Calculated properties

crystal; symmetry; system; theory; remark; calculated electronic band gap [eV]; experiment
Cl2FLa; P63/mmc, No. 194; (0001) biaxial strain, ε = -1.6%; HSE06+D3; doubtful: two programs disagree under rev-vdW-DF2; 6.06; -
B2C8CdN8; P-3m1, No. 164; -; LDA; -; 5.58; -
SSc2Se2; R3m, No. 160; -; HSE; -; 2.25; -
LiLuPtGe; F-43m; -; HSE; -; 0.82; -
OSc4; Cmce, No. 64; strained +2.4% in shear between [001] and [010]; GGA-PBEsol; -; 0.00; -
CuIrSe4Sn; Imma, No. 74; -; HSE; -; 0.93; -
C2Cl4N3P; Cmcm; +0.75% biaxial strain in the (010) plane; HISS; -; 5.48; -
Ga2MgO4; Cmce, No. 64; -; GGA-PBEsol; -; 1.84; -
ordered Nb0.25Ta0.75B; Pmm2, No. 25; -; PBEsol+DMFT; -; 0.00; -
SnTiSe3Te; Cm; -; LDA; -; 0.00; -
rutile O2Ta; -; -; MS2; -; 0.00; O2Ta (P42/mnm): band gap 0.3 eV (film, spectroscopic ellipsometry)
La3MgN; Pmmm, No. 47; (010) biaxial strain, ε = -2%; GGA-PBEsol; -; 0.00; -
CrI6Mn2; C2/m, No. 12; (001) biaxial strain, ε = +0.5%; HSE; -; 1.98; -
InSSc3Te5; Cm, No. 8; -; DD-r²SCANH; -; 0.88; -
VB3; R-3m; +1.6% uniaxial strain along [1-100]; GGA-PBEsol; -; 0.00; -
Ba2CaCu2O8Tl2; I4/mmm, No. 139; +2.4% [100] uniaxial strain, lateral dimensions fixed; GGA-PBEsol; -; 0.00; -
BiP3Y4; Pm-3m, No. 221; at 2 GPa; HSE; -; 0.00; -
AlCrHf4N2; P-6m2, No. 187; -; HSE; doubtful; 0.00; -
BCl5GeH3PPb; P21/m, No. 11; at 1 GPa; HSE06+D3(BJ); -; 1.88; -
Co6Si5Ti; Cmmm, No. 65; at 3 GPa; HSE; -; 0.00; -
Au4Bi3Ga3; P3m1, No. 156; in the unit cell of Au4Ga3Sb3; HSE; -; 0.00; -
BaV2SnO6; P4/mmm; -; HSE; -; 0.00; -
Ge3S5Se; R3; -; HSE; -; 1.23; -
C2N2Te2; P212121; at 2 GPa; LDA; -; 1.81; -
C2H8BrNOGe; P-1, No. 2; at 4.5 GPa; HSE06+D3; -; 4.88; -
Ag2RbSe2Tl; C2/m, No. 12; -; HSE; -; 1.20; -
TiNbS; P4/nmm; -; r²SCAN+D3(BJ); -; 0.00; -
VPtTe4; P2/m; -; r²SCAN+D3(BJ); -; 0.00; -
ordered YAs0.5P0.5; P4/mmm, No. 123; -; r²SCAN+rVV10; -; 0.00; -
Al2Ga2N5Sc; I-4m2, No. 119; (001) biaxial strain, ε = +0.5%; HSE; -; 3.71; -
Ca2O8SnTi2; C2/m, No. 12; -; HSE; -; 4.75; -
Hf2TiSiO8; P2/m; -; GGA-PBEsol; -; 2.12; -